crystal  symmetry  case  theory  remark  result  experimental value
N1 O2 Ti6  No. 162  (11$\bar{2}$0) surface plane, film 5.1 angstroms in thickness  r2SCAN  -  work function 3.44 eV  -
A15 Nb$_{3}$Te  -  N replacing Te, substitution level 1/8  mBEEF  -  density of states within about 0.4 eV of the Fermi level 0.538 states/eV per atom  -
Al1 Be1 La3 S7  No. 173  P replacing S (site 1 of 3), substitution level 1/28  HSE06  doubtful: it includes the strain energy of another functional's geometry  substitution energy 3.42 eV  -
K2 O6 Ta1 Zr1  No. 225  Nb replacing Zr, substitution level 1/4  HSE06  -  density of states within about 0.4 eV of the Fermi level 0.344 states/eV per atom  -
Cu2 Si1 Te4  No. 111  In replacing Cu, substitution level 1/8  r2SCAN  -  density of states within about 0.4 eV of the Fermi level 0.599 states/eV per atom  -
Al1 Ga2 Ru3  No. 65  (100) surface plane, film 4.2 angstroms in thickness  HSE06  -  work function 4.67 eV  -
NiAu3  C2/m  Pd substituting for Ni, 1 in 8  optB88-vdW  -  density of states within about 0.4 eV of the Fermi level 0.688 states/eV per atom  -
wurtzite magnesium selenide  No. 186  Bi replacing Se, substitution level 1/36  vdW-DF-C09  doubtful: it includes the strain energy of another functional's geometry  substitution energy 3.98 eV  -
Cr2Co2NiPt3  Fmmm  -  PBEsol  doubtful  formation energy -0.11 eV/atom  -
ScMoB2  Amm2  (010) surface, 4.9 Å film  PBEsol  -  work function 3.62 eV  -
NbV4Mn5  P4/mmm  (101) surface, 5.6 Å film  r²SCAN+rVV10  doubtful: it includes the strain energy of another functional's geometry  surface energy 3.89 J/m2  -
Ge1 O1 Sc1  No. 129  -  PBEsol  -  formation energy -2.17 eV/atom  -
Sb3 Se4  No. 12  -  BEEF-vdW  -  formation energy -0.18 eV/atom  -
As1 Bi1 S3  No. 62  -  LDA  -  formation energy -0.32 eV/atom  -
Ge7 Ni3 Pt5 Si1  No. 6  Al replacing Ge (site 7 of 7), substitution level 1/21  r2SCAN  -  lattice constant a 8.201 Å; lattice constant b 3.607 Å; lattice constant c 8.203 Å; mean distance from the doped site to its 8 nearest neighbours 2.613 Å; change in volume per atom -0.281 %  -
Y3PdNiCuAl3  P3  neutral Ni interstitial, 27-atom cell  PBEsol  -  density of states within about 0.4 eV of the Fermi level 0.656 states/eV per atom  -
ordered Sn$_{0.5}$Ge$_{0.5}$Se$_{2}$  No. 1  -  PET-OMat-S+D3(BJ) (machine-learned potential)  doubtful: the cell and its end members may not have kept one structure  energy of mixing from GeSe2 and SnSe2 in the Fdd2 structure 6.275 meV/atom  -
Li1 S2 Y1  No. 141  (100) surface plane, film 10.8 angstroms in thickness  r²SCAN+rVV10  -  calculated smallest direct gap 2.440 eV  -
C3 Nb2 Zr1  No. 71  neutral N interstitial, supercell of 30 atoms  r2SCAN  -  largest shift of a host atom 0.426 Å  -
BN  P-6m2  neutral N vacancy (site 1 of 2), 48-atom cell  r²SCAN+rVV10  -  calculated widest gap near the Fermi level 2.438 eV; calculated gap between filled and empty levels 0.376 eV  undoped BN (P-6m2): optical gap = 6.04 eV (deep-UV cryogenic micro-photoluminescence of the exciton)
TaNbCAs  P-6m2  Bi substituting for As (next to 6 Nb), 1 in 8  AM05  -  density of states within about 0.4 eV of the Fermi level 0.356 states/eV per atom  -
Ag2 S2 Sn1 Te1  No. 36  (100) surface plane, film 18.4 angstroms in thickness  GAM  -  electron affinity 4.19 eV  -
Ga4 Pt13 Y6  No. 229  Zn replacing Pt (next to 6 Y), substitution level 1/26  SevenNet-0 (machine-learned potential)  -  substitution energy 1.69 eV  -
Bi1 Cu1 Hf1 S4  No. 74  Zr replacing Hf, substitution level 1/4  r²SCAN+D3(BJ)-ATM  -  substitution energy -0.06 eV  -
Au1 Cu1 Rh1 Zn1  No. 216  (110) surface plane, film 10.6 angstroms in thickness  PBEsol  -  density of states within about 0.2 eV of the Fermi level 0.381 states/eV per atom  -
In1 Mg2 Pd9  No. 123  -  PBEsol  -  density of states within about 0.4 eV of the Fermi level 0.835 states/eV per atom  -
P2 Pd7 Sn1 Te2  No. 139  Cl replacing Te, substitution level 1/4  HSE06  -  substitution energy 0.35 eV  -
Ga2 La1 Ni1 Rh1  No. 129  neutral Rh on the Ni site, pure-element reservoirs, 30-atom supercell  HSE06  doubtful: it includes the strain energy of another functional's geometry  formation energy -0.91 eV  -
wurtzite silicon carbide  -  Ir replacing Si, with 2.78% iridium  r2SCAN  doubtful  net spin moment of the cell 1 μB; largest spin moment on one atom 0.285 μB  -
Hf1 N2 Y1  No. 166  (11$\bar{2}$0) surface plane, film 6.5 angstroms in thickness  PBEsol  -  work function 2.97 eV  -
stannite-type Cu$_{2}$CdSnTe$_{4}$  -  P replacing Cu, substitution level 1/8  HSE06  -  calculated widest gap near the Fermi level 0.577 eV; calculated gap between filled and empty levels 0.577 eV  -
Li1 Ru1 Si1 Ta1  No. 216  (110) surface plane, film 6.4 angstroms in thickness  PBEsol  -  surface energy 2.39 J/m2  -